DFT results

| formula | space group | measured | theory | calculated electronic band gap [eV] |
|---|---|---|---|---|
| 2H-tungsten diselenide | - | band gap 1.25 eV (an indirect gap, at an unstated temperature) | HSE06 hybrid DFT | 1.45 |
| P₂SrZn | I4̄m2 | - | r2SCAN+rVV10 | 0.00 |
| BaBiPbSb | Pmmm | - | r2SCAN+rVV10 | 0.00 |
| Br₅Ca₄P | C2/m | - | r2SCAN+rVV10 | 2.32 |
| CoH₅LiRb | Pmmm | - | HSE06 hybrid DFT | 2.34 |
| CuNaS | P6₃/mmc | - | HSE06 hybrid DFT | 1.59 |
| Bi₂Sb₂Se₃ | R3̄m | - | r2SCAN meta-GGA | 0.00 |
| CsAuBrCl2 | I4/mmm | - | HSE06 hybrid DFT | 1.09 |